C8H12CoN2O4S (space group Pmc2_1) | r2SCAN+rVV10 (remark: without LO-TO splitting) | highest zone-center phonon: 3499 cm-1
PdSr4O6 (space group R-3c) | r2SCAN (remark: without LO-TO splitting) | highest zone-center phonon: 533 cm-1
W3KCl9 (space group P-31m) | r2SCAN+U (remark: without LO-TO splitting) | highest zone-center phonon: 336 cm-1
iodargyrite (silver iodide) | r2SCAN+rVV10 (remark: without LO-TO splitting) | highest zone-center phonon: 123 cm-1 [observed: AgI (P63mc): highest zone-centre phonon 112 cm⁻¹ (nanostructure, Raman scattering)]
FePO4·H2O (space group C2/c) | r2SCAN+U (remark: without LO-TO splitting) | highest zone-center phonon: 2917 cm-1
Eu2PI (space group R-3m) | r2SCAN+rVV10 (remark: without LO-TO splitting) | highest zone-center phonon: 228 cm-1
CrGeSbO6 (space group P4_2nm) | r2SCAN+U (remark: without LO-TO splitting) | highest zone-center phonon: 809 cm-1
NiMg3O4 (space group Cmmm) | r2SCAN+U (remark: without LO-TO splitting) | highest zone-center phonon: 584 cm-1
Ta2AlC MAX phase (space group P63/mmc) | r2SCAN (remark: without LO-TO splitting) | highest zone-center phonon: 666 cm-1
MnCs2Se2 (space group Ibam) | r2SCAN+rVV10 (remark: without LO-TO splitting) | highest zone-center phonon: 226 cm-1
B2 potassium chloride | r2SCAN+rVV10 (remark: without LO-TO splitting) | highest zone-center phonon: 132 cm-1 [observed: KCl (Fm-3m): highest zone-centre phonon 145.4 cm⁻¹]
Ag2HfTeO6 (space group R3) | r2SCAN (remark: has imaginary modes; without LO-TO splitting) | highest zone-center phonon: 667 cm-1
Co21Mn2B6 (space group Fm-3m) | r2SCAN (remark: without LO-TO splitting) | highest zone-center phonon: 568 cm-1
ammonium trifluoroberyllate (space group P2_1/c) | r2SCAN+rVV10 (remark: has imaginary modes; without LO-TO splitting) | highest zone-center phonon: 3504 cm-1
SrCuScSeS2 (space group Cmcm) | r2SCAN (remark: without LO-TO splitting) | highest zone-center phonon: 312 cm-1
SnMnCu2Te3S (space group Cm) | r2SCAN+rVV10 (remark: without LO-TO splitting) | highest zone-center phonon: 297 cm-1
WMoS4 (space group Cmm2) | r2SCAN+rVV10 (remark: without LO-TO splitting) | highest zone-center phonon: 458 cm-1
Co4HoBaO7 (space group Cmc2_1) | r2SCAN+U (remark: has imaginary modes; without LO-TO splitting) | highest zone-center phonon: 654 cm-1
C16H24Mn2N2O10 (space group P-1) | r2SCAN+rVV10 (remark: without LO-TO splitting) | highest zone-center phonon: 3169 cm-1
Rb2S3 (space group Cmc21) | r2SCAN+rVV10 (remark: without LO-TO splitting) | highest zone-center phonon: 463 cm-1
WMoO6 (space group R3m) | r2SCAN (remark: has imaginary modes; without LO-TO splitting) | highest zone-center phonon: 1060 cm-1
SrSi6 (space group Cmcm) | r2SCAN (remark: without LO-TO splitting) | highest zone-center phonon: 433 cm-1
As2SeS2 (space group P2_1/c) | r2SCAN+rVV10 (remark: without LO-TO splitting) | highest zone-center phonon: 372 cm-1
BiLa2AsO6 (space group Cmc2_1) | r2SCAN (remark: has imaginary modes; without LO-TO splitting) | highest zone-center phonon: 692 cm-1